Calculated properties

| formula | symmetry | case | expt. | functional | result |
|---|---|---|---|---|---|
| aluminum orthotantalate (1 1 0) | C2/m, monoclinic | 3.6 Å slab | - | GGA-PBE | electron affinity 3.13 eV |
| cassiterite (tin(IV) oxide) | - | (1 0 0) face, 7.2 Å slab | bulk SnO2 (P42/mnm): band gap = 3.59 eV | HSE06 | theoretical Eg 3.03 eV |
| Na6AuCuO4 | Cmmm, orthorhombic | neutral copper vacancy defect, 48-atom supercell, elemental reference states | - | GGA-PBE | E_f 2.53 eV |
| Ta2O2F3 | C2/c, monoclinic | antimony on the tantalum site, substituted fraction x = 1/8 | - | PET-OMAD-S (machine-learned potential) | ΔE_sub 2.41 eV |
| ordered Sn0.5Ge0.5Se | Pmn21, orthorhombic | tellurium on the selenium site (next to 3 Sn), substituted fraction x = 1/16 | - | rev-vdW-DF2 | length of lattice vector a 4.044 Å; b lattice parameter 11.33 Å; unit-cell edge length c 4.500 Å; ⟨dNN⟩ (dopant site, 3-fold coordination) 2.967 Å; ΔV/V (per-atom volumes) 1.358 % |
| TaWMo2Si8 | Cmm2, orthorhombic | - | - | GGA-PBEsol | compression modulus 215 GPa |
| AlGa2As3 | P3m1 | (11-20) surface, 10.0 Å film | - | GGA-PBEsol | ionization potential 5.09 eV |
| CoNiGeSi3 | - | (11-20)-oriented slab, thickness ≈ 8 Å, Pd substituted for the outermost Co | - | GGA-PBE | electron work function 4.61 eV |
| bcc indium metal (1 1 0) | - | 5.4 Å slab | In (phase not stated): work function = 4.12 eV (polycrystal or average over low-index faces) | optB88-vdW | electron work function 4.20 eV |
| CuSnO2 | P4mm | - | - | PBE+D3(BJ) | volume per atom 15.0 Å³ per atom |
| ordered Cd0.5Zn0.5Al2O4 | F-43m, cubic | germanium on the aluminum site, 25% Ge-doped | - | GGA-PBE | theoretical largest eigenvalue gap in the neighborhood of the Fermi level 1.710 eV; theoretical HOMO-LUMO energy gap ΔEHL 0.000 eV |
| ordered W0.5Mo0.5N | Pmc21, orthorhombic | tantalum on the tungsten site, 25% Ta-doped | - | GGA-PBEsol | length of lattice vector a 2.844 Å; b lattice parameter 4.935 Å; unit-cell edge length c 5.691 Å; ⟨dNN⟩ (dopant site, 6-fold coordination) 2.178 Å; ΔV/V (per-atom volumes) 0.609 % |